First-principles data

When ZnGa₂O₄ spinel is calculated with PBE0, the ε_inf is 3.64. In experiments on it, the electronic permittivity is 3.78 (single crystal, infrared ellipsometry).

We ran RPBE on LiMgVO4 [Cmcm] and found that its ε_inf is 3.49.